First-principles data

DFT (PBE) run on antimony telluride (Sb2Te3), Si_Sb in a sheet, 12.5% Si substitution finished: work function φ = 4.83 eV
r2SCAN+rVV10 run on zirconia (ZrO2) (space group Pca2_1) finished: heat of formation = -3.80 eV per atom; vs expt.: ZrO2 (monoclinic, P21/c): formation enthalpy = -261.5 kcal/mol (298 K)
DFT (PBE) run on TiAg3 (space group Imm2) (remark: doubtful: the cell and its end members may not have kept one structure) finished: ΔE_mix vs. P63/mmc Ti and P63/mmc Ag = 144.4 meV atom⁻¹
PET-MAD-S 1.6 (machine-learned potential) run on Ca3MgF8 (space group Pm-3m) finished: heat of formation = -4.09 eV per atom
vdW-DF2 run on delafossite CuInO2 (space group R-3m), Cd substituting for Cu, 1 in 7 finished: theoretical largest Eg near the Fermi energy = 0.244 eV, theoretical HOMO-LUMO gap = 0.000 eV
MACE-MPA-0 (machine-learned potential) run on Ni2SbTe2 (space group P6_3/mmc) finished: atomic volume = 21.8 Å³/atom; vs expt.: volume = 20.63 Å³/atom (diffraction)
revPBE run on TaNb2V3N6 (space group P-6m2), C substituting for N (next to 3 Nb and 3 Ta), 16.7% C finished: density of states N(E) averaged over approximately EF ± 0.4 eV = 0.328 states/eV per atom
PW91 run on NbWCN (space group Pmm2) finished: density of states N(E) averaged over approximately EF ± 0.4 eV = 0.128 states/eV per atom
DFT (r2SCAN) run on lithium zinc phosphide (LiZnP), film with its surfaces parallel to the (110) planes, roughly 14 Å in thickness, outermost Li sites occupied by In finished: conduction band minimum below the vacuum level = 3.10 eV
MACE-MPA-0 (machine-learned potential) run on rutile chromium dioxide (1 0 0) surface, slab thickness = 6.6 Å finished: surface energy per unit area = 0.95 J/m²
HSE06@PBE run on monoclinic Ga2S3 (space group Cc), (010) surface, 6.4 Å film finished: theoretical minimum vertical band gap = 3.152 eV; vs expt.: bulk Ga2S3 (Cc): band gap = 2.8 eV
DFT (PBE) run on TaNbC (space group P3m1), neutral Ta vacancy, 27-atom cell, from the pure elements finished: energy of formation = 4.92 eV